Calculated properties

Formula & Space group & Method & Remark & Volume [Å³ per atom] & observed \\
\hline
SrScRu$_{2}$Ge$_{2}$ (strontium scandium ruthenium germanide) & P4mm & DFT-PBEsol & - & 20.7 & - \\
Bi2Se2Te & Immm & vdW-DF-C09 & doubtful: it relaxed to a cell whose proportions differ from the given one's by over 8% & 32.9 & Bi2Se2Te (R-3m): volume 29.43 Å³/atom (diffraction) \\
Zr-Nb-Al compound ZrNbAl$_{4}$ & F$\bar{4}$3m & r²SCAN+rVV10 & - & 16.5 & - \\
chalcopyrite silver selenogallate & - & DFT-r2SCAN & - & 24.9 & volume 24.42 Å³/atom (diffraction) \\